Computed values

r²SCAN run on Dy2Mo3O12 (P-421m) finished: modulus of rigidity = 34 GPa, Young's modulus = 88 GPa
r²SCAN run on Mn3FeSiB4 (Immm) finished: magnetic moment = 0.00 Bohr magnetons per atom
a search for hops corrected in HSE06 (with a learned potential, which alone relaxed some or all structures) run on La2UO6 (C2/m) (remark: here with no correction for the supercell's size) finished: O vacancy migration barrier for 3D diffusion (HSE06) = 1.35 eV
r²SCAN run on (10-10) Pt3Sn surface (P63/mmc) finished: workfunction = 4.94 eV
r2SCAN+rVV10 run on HgZnBeTe3 (Pmn21) finished: volumetric mass density = 6.51 g/cm³, signed distance to the hull of all other phases (positive above) = 25 meV/atom, atomisation energy per atom = 2.66 eV atom⁻¹
r2SCAN+rVV10 run on (001) BeZr4Ta2Br12 surface (P-1) finished: surface energy = 0.21 J m⁻²
r²SCAN run on Na2MgO2 (Immm) finished: heat of formation = -1.83 eV atom⁻¹
r²SCAN run on (111) AgCu4ZnO8 surface (I-4m2) finished: surface energy = 0.98 J m⁻²
DD-RSH-CAM with spin-orbit coupling run on SnS (P213) finished: calculated DD-RSH-CAM minimum direct gap minus fundamental gap = 0.06 eV
r²SCAN run on Ta18N29 (Amm2) finished: magnetic moment = 0.00 Bohr magnetons per atom
r²SCAN run on Zr5Sn3O (P63/mcm) finished: heat of formation = -1.14 eV atom⁻¹
r²SCAN run on Ca4Al2As2Se3 (R-3m) finished: bulk elastic modulus = 57 GPa
r²SCAN run on ThCr4C4 (I4/m) finished: volumetric mass density = 7.81 g/cm³, signed distance to the hull of all other phases (positive above) = -17 meV/atom, atomisation energy per atom = 5.74 eV atom⁻¹, DOS at E_F = 0.37 per eV per atom
an estimate of Ce³⁺'s light (r2SCAN+U ΔSCF and a learned potential's force constants) run on Ba4Sr4Y4Al3SiO17N2F (Cm), site: Y2 finished: estimated Ce³⁺ Stokes shift = 0.30 eV, estimated spectral width of each of the two luminescence bands of trivalent cerium at 300 K = 223 meV
r²SCAN run on (012) orthorhombic dimanganese boride surface (Fddd) finished: surface energy = 2.63 J m⁻²
r2SCAN+rVV10 run on LaSi (Cmcm), (010) surface finished: surface energy = 0.86 J m⁻²
r2SCAN+rVV10 run on ScAlSiTe (P-3m1) finished: heat of formation = -0.66 eV atom⁻¹
r²SCAN run on zirconium (Cmcm) finished: atomic volume = 23.3 Å3/atom; vs experiment: Zr (Im-3m): volume = 23.72 Å³/atom (diffraction)
r²SCAN run on L12-ordered NiPt3 finished: modulus of rigidity = 95 GPa, Young's modulus = 254 GPa
optB88-vdW run on Cu2ReCl6 (R-3) finished: calculated minimum direct energy gap = 0.56 eV, calculated band-gap energy (incl. SOC) = 0.39 eV
r2SCAN+rVV10 run on Sr2CuSiH (P63/mmc) finished: atomic volume = 22.5 Å3/atom
r²SCAN run on (221) Pr3AsO6 surface (Cmc21) finished: surface energy = 0.84 J m⁻²
r2SCAN+U run on scheelite-type YVO4 (I41/a), (001) surface finished: ionization potential (IP) = 7.56 eV
r2SCAN+rVV10 run on Cs3Nb9Sb7 (Pmm2) (remark: the magnetic order is undecided) finished: largest local moment = 0.06 Bohr magnetons, magnetization = 0.01 T, magnitude of the spin polarisation P at the Fermi energy = 5 %
HSE06 run on AlBPN (P3m1) finished: calculated band gap = 2.05 eV
r2SCAN+U+rVV10 run on copper monoxide (P42/mmc) finished: volumetric mass density = 6.18 g/cm³, signed distance to the hull of all other phases (positive above) = 14 meV/atom; vs experiment: CuO (C2/c): density = 6.4 g/cm³ (293 to 298 K)
r2SCAN+rVV10 run on Rb4Ge12Si11 (Pm-3n) finished: atomic volume = 22.1 Å3/atom
r²SCAN run on (101) MnGa4Al surface (I4/mcm) finished: surface energy = 0.92 J m⁻²
r²SCAN run on (210) Y4ON surface (P21/m) finished: surface energy = 0.99 J m⁻²
r2SCAN+rVV10 run on (103) In2SnBi surface (P4mm) finished: surface energy = 0.45 J m⁻²
r²SCAN run on SrRu2Si2 (I4/mmm) finished: bulk elastic modulus = 79 GPa
r2SCAN+rVV10 run on Li2Cr2O7 (Fdd2) finished: heat of formation = -1.99 eV atom⁻¹